PBE run on nickel silicide (NiSi2) (space group #225), P = 12 GPa finished: lattice parameter a = 5.318 angstrom, calculated density = 5.072 g cm⁻³, average distance from each atom to its closest neighbor = 2.303 angstrom, shortest Si–neighbor distance in the first coordination shell = 2.303 angstrom, d_max from Si to its first coordination shell = 2.303 angstrom, volumetric change = -6.796 %; vs observed: NiSi2 (Fm-3m) at ambient pressure: density = 4.8 g/cm³ (300 K); NiSi2 (cubic Fm-3m) at ambient pressure: a = 5.406 Å (diffraction)
PBE run on lead tin selenide (Pb4SnSe5) (space group #139), biaxially strained by -2% in the (001) plane finished: lattice parameter a = 4.289 angstrom, length of lattice vector c = 31.07 angstrom, calculated density = 7.801 g cm⁻³, average distance from each atom to its closest neighbor = 3.033 angstrom, shortest Pb–neighbor distance in the first coordination shell = 3.033 angstrom, d_max from Pb to its first coordination shell = 3.159 angstrom
PBEsol run on cubic ZnS, -1% uniaxial strain parallel to [111] finished: lattice parameter a = 5.350 angstrom, calculated density = 4.227 g cm⁻³, average distance from each atom to its closest neighbor = 2.312 angstrom, shortest Zn–neighbor distance in the first coordination shell = 2.312 angstrom, d_max from Zn to its first coordination shell = 2.318 angstrom, mean transverse normal strain = 0.248 %; vs observed: unstrained ZnS (zincblende, F-43m): a = 5.408 Å (300 K); unstrained ZnS (α, cubic, F-43m): density = 4.09 g/cm³ (293 K)
PBE run on La2LuAl3O9 (space group Cmmm), at 2.5 GPa finished: lattice parameter a = 5.312 angstrom, unit-cell parameter b = 15.90 angstrom, length of lattice vector c = 3.750 angstrom, calculated density = 7.105 g cm⁻³, average distance from each atom to its closest neighbor = 2.018 angstrom, shortest La–neighbor distance in the first coordination shell = 2.618 angstrom
PBEsol run on delta-CsPbI3 (space group Pnma) finished: lattice parameter a = 10.43 angstrom, unit-cell parameter b = 4.764 angstrom, length of lattice vector c = 17.65 angstrom, calculated density = 5.461 g cm⁻³, average distance from each atom to its closest neighbor = 3.293 angstrom, shortest I–neighbor distance in the first coordination shell = 3.079 angstrom; vs observed: a = 10.455, b = 4.801, c = 17.773 Å (powder X-ray diffraction, on the paper's own axes)
PBEsol run on bismuth cobalt sulfide (BiCoS3) (space group #99), -1% uniaxial strain parallel to [001] finished: lattice parameter a = 4.080 angstrom, calculated density = 6.240 g cm⁻³, average distance from each atom to its closest neighbor = 2.296 angstrom, shortest Bi–neighbor distance in the first coordination shell = 2.805 angstrom, d_max from Bi to its first coordination shell = 3.042 angstrom, mean transverse normal strain = 0.485 %
rev-vdW-DF2 run on AlBN2 (space group #164) finished: lattice parameter a = 2.875 angstrom, length of lattice vector c = 13.85 angstrom, calculated density = 2.206 g cm⁻³, average distance from each atom to its closest neighbor = 1.660 angstrom
PBE run on Nb2Se5 (space group I4/mmm), at 3 GPa finished: lattice parameter a = 6.834 angstrom, length of lattice vector c = 11.09 angstrom, calculated density = 3.722 g cm⁻³, average distance from each atom to its closest neighbor = 2.407 angstrom, shortest Se–neighbor distance in the first coordination shell = 2.345 angstrom, d_max from Se to its first coordination shell = 2.454 angstrom
r2SCAN run on cesium palladium fluoride (Cs2PdF6) (space group #225), -2% uniaxial strain parallel to [111] finished: lattice parameter a = 8.965 angstrom, calculated density = 4.485 g cm⁻³, average distance from each atom to its closest neighbor = 2.199 angstrom, shortest Pd–neighbor distance in the first coordination shell = 1.925 angstrom, d_max from Pd to its first coordination shell = 1.925 angstrom, mean transverse normal strain = 0.661 %; vs observed: unstrained Cs2PdF6 (cubic, Fm-3m): a = 9.01 Å
PBE run on ordered CoGe0.25Si0.75 (space group #146), biaxially strained by -0.75% in the (0001) plane finished: lattice parameter a = 6.288 angstrom, length of lattice vector c = 7.865 angstrom, calculated density = 7.262 g cm⁻³, average distance from each atom to its closest neighbor = 2.331 angstrom, shortest Si–neighbor distance in the first coordination shell = 2.317 angstrom, d_max from Si to its first coordination shell = 2.818 angstrom
PBE run on Mn3Ni6InGa2 (space group P-3m1), -2.4% biaxial strain in the (0001) plane finished: lattice parameter a = 4.054 angstrom, length of lattice vector c = 10.50 angstrom, calculated density = 8.571 g cm⁻³, average distance from each atom to its closest neighbor = 2.475 angstrom, shortest Mn–neighbor distance in the first coordination shell = 2.443 angstrom, d_max from Mn to its first coordination shell = 2.970 angstrom
PBEsol run on rhombohedral In2O3, -1.5% uniaxial strain parallel to [0001] finished: lattice parameter a = 5.529 angstrom, length of lattice vector c = 14.30 angstrom, calculated density = 7.306 g cm⁻³, average distance from each atom to its closest neighbor = 2.126 angstrom, shortest In–neighbor distance in the first coordination shell = 2.126 angstrom, d_max from In to its first coordination shell = 2.253 angstrom; vs observed: unstrained In2O3 (α, corundum, R-3c): a = 5.487, c = 14.51 Å, density = 7.3115 g/cm³
PBEsol run on ordered GaAs0.8Sb0.2 (space group #8), +3% uniaxial strain parallel to [010] finished: lattice parameter a = 13.49 angstrom, unit-cell parameter b = 4.215 angstrom, length of lattice vector c = 9.947 angstrom, calculated density = 5.234 g cm⁻³, average distance from each atom to its closest neighbor = 2.482 angstrom, shortest Sb–neighbor distance in the first coordination shell = 2.614 angstrom
PBEsol run on Sn3Ge3Se3TeS2 (space group #38), P = 1 GPa finished: lattice parameter a = 5.753 angstrom, unit-cell parameter b = 5.734 angstrom, length of lattice vector c = 17.15 angstrom, calculated density = 5.885 g cm⁻³, average distance from each atom to its closest neighbor = 2.725 angstrom, shortest Sn–neighbor distance in the first coordination shell = 2.655 angstrom
PBE+D3(BJ) run on ordered Hf0.5Zr0.5Cl4 (space group #3), biaxially strained by +2% in the (100) plane finished: lattice parameter a = 6.172 angstrom, unit-cell parameter b = 7.519 angstrom, length of lattice vector c = 6.433 angstrom, calculated density = 3.271 g cm⁻³, average distance from each atom to its closest neighbor = 2.389 angstrom, shortest Cl–neighbor distance in the first coordination shell = 2.321 angstrom
PBE+D3(BJ) run on BiSbTe3 (space group #8) finished: lattice parameter a = 7.506 angstrom, unit-cell parameter b = 12.99 angstrom, length of lattice vector c = 10.32 angstrom, calculated density = 7.283 g cm⁻³, average distance from each atom to its closest neighbor = 3.044 angstrom, conventional unit-cell parameter β = 104.0 deg
PBEsol run on WMo (space group R-3m) finished: lattice parameter a = 2.969 angstrom, length of lattice vector c = 12.49 angstrom, calculated density = 14.62 g cm⁻³, average distance from each atom to its closest neighbor = 2.696 angstrom, shortest W–neighbor distance in the first coordination shell = 2.696 angstrom, d_max from W to its first coordination shell = 2.969 angstrom
LDA run on Ti3Cu2Al intermetallic (space group #59) finished: lattice parameter a = 2.813 angstrom, unit-cell parameter b = 8.350 angstrom, length of lattice vector c = 7.192 angstrom, calculated density = 5.853 g cm⁻³, average distance from each atom to its closest neighbor = 2.575 angstrom
rev-vdW-DF2 run on PtGeSb2Te5 (space group #156) finished: lattice parameter a = 4.161 angstrom, length of lattice vector c = 16.91 angstrom, calculated density = 7.528 g cm⁻³, average distance from each atom to its closest neighbor = 2.908 angstrom, shortest Pt–neighbor distance in the first coordination shell = 2.771 angstrom, d_max from Pt to its first coordination shell = 2.775 angstrom
PBEsol run on CdMnSe2 (space group Cm), -1.6% biaxial strain in the (010) plane finished: lattice parameter a = 7.059 angstrom, unit-cell parameter b = 4.292 angstrom, length of lattice vector c = 6.732 angstrom, calculated density = 5.298 g cm⁻³, average distance from each atom to its closest neighbor = 2.507 angstrom, shortest Se–neighbor distance in the first coordination shell = 2.474 angstrom
PBE run on zirconium titanium niobium nitride (ZrTiNb2N4) (space group #12) finished: lattice parameter a = 10.40 angstrom, unit-cell parameter b = 3.127 angstrom, length of lattice vector c = 5.419 angstrom, calculated density = 7.273 g cm⁻³, average distance from each atom to its closest neighbor = 2.170 angstrom, conventional unit-cell parameter β = 99.20 deg
PBE run on ordered AlP0.5Sb0.5 (space group #160) finished: lattice parameter a = 4.139 angstrom, length of lattice vector c = 20.39 angstrom, calculated density = 3.403 g cm⁻³, average distance from each atom to its closest neighbor = 2.468 angstrom
PBEsol run on GeSb2Se2Te2 (space group Imm2) finished: lattice parameter a = 5.746 angstrom, unit-cell parameter b = 5.941 angstrom, length of lattice vector c = 11.77 angstrom, calculated density = 6.027 g cm⁻³, average distance from each atom to its closest neighbor = 2.704 angstrom
PBE run on cesium palladium gold fluoride (Cs2PdAuF6) (space group #225) finished: lattice parameter a = 9.005 angstrom, calculated density = 6.214 g cm⁻³, average distance from each atom to its closest neighbor = 2.362 angstrom
r2SCAN run on Cd7S4Se3 (space group #160) finished: lattice parameter a = 4.235 angstrom, length of lattice vector c = 72.72 angstrom, calculated density = 5.081 g cm⁻³, average distance from each atom to its closest neighbor = 2.575 angstrom
PBEsol run on vanadium selenide (V3Se4) (space group #12), biaxially strained by -1% in the (001) plane finished: lattice parameter a = 12.94 angstrom, unit-cell parameter b = 3.308 angstrom, length of lattice vector c = 6.112 angstrom, calculated density = 6.582 g cm⁻³, average distance from each atom to its closest neighbor = 2.453 angstrom, shortest V–neighbor distance in the first coordination shell = 2.412 angstrom; vs observed: V3Se4 (C2/m): a = 13.247, b = 3.463, c = 6.204 Å (single crystal, single-crystal structure refinement, on the paper's own axes)
PBEsol run on Cd2PI (space group #160), biaxially strained by -1.5% in the (0001) plane finished: lattice parameter a = 4.275 angstrom, length of lattice vector c = 22.83 angstrom, calculated density = 5.277 g cm⁻³, average distance from each atom to its closest neighbor = 2.572 angstrom, shortest P–neighbor distance in the first coordination shell = 2.435 angstrom, d_max from P to its first coordination shell = 2.473 angstrom
PBE run on In3P2As (space group C222) finished: lattice parameter a = 6.034 angstrom, unit-cell parameter b = 18.09 angstrom, length of lattice vector c = 6.037 angstrom, calculated density = 4.852 g cm⁻³, average distance from each atom to its closest neighbor = 2.600 angstrom, shortest In–neighbor distance in the first coordination shell = 2.587 angstrom
PBEsol run on Li3N (space group P6/mmm), +1% uniaxial strain along [0001] finished: lattice parameter a = 3.608 angstrom, length of lattice vector c = 3.888 angstrom, calculated density = 1.320 g cm⁻³, average distance from each atom to its closest neighbor = 2.013 angstrom, shortest N–neighbor distance in the first coordination shell = 1.944 angstrom, d_max from N to its first coordination shell = 2.083 angstrom; vs observed: unstrained Li3N (P6/mmm): a = 3.648, c = 3.875 Å (293 K, powder X-ray diffraction), density = 1.27 g/cm³
PBE run on Y3Fe2In7 intermetallic (space group #166) finished: lattice parameter a = 5.931 angstrom, length of lattice vector c = 27.45 angstrom
PBE run on TiSiC2 (space group #186), -3% uniaxial strain parallel to [0001] finished: lattice parameter a = 3.214 angstrom, length of lattice vector c = 10.40 angstrom, calculated density = 3.569 g cm⁻³, average distance from each atom to its closest neighbor = 1.923 angstrom, shortest Ti–neighbor distance in the first coordination shell = 1.996 angstrom, d_max from Ti to its first coordination shell = 2.039 angstrom
PBEsol run on cubic perovskite RuSrO3, P = 5 GPa finished: lattice parameter a = 3.876 angstrom, calculated density = 6.748 g cm⁻³, average distance from each atom to its closest neighbor = 2.099 angstrom, shortest O–neighbor distance in the first coordination shell = 1.938 angstrom, d_max from O to its first coordination shell = 1.938 angstrom, volumetric change = -2.646 %; vs observed: RuSrO3 (orthorhombic, Pnma) at ambient pressure: density = 6.484 g/cm³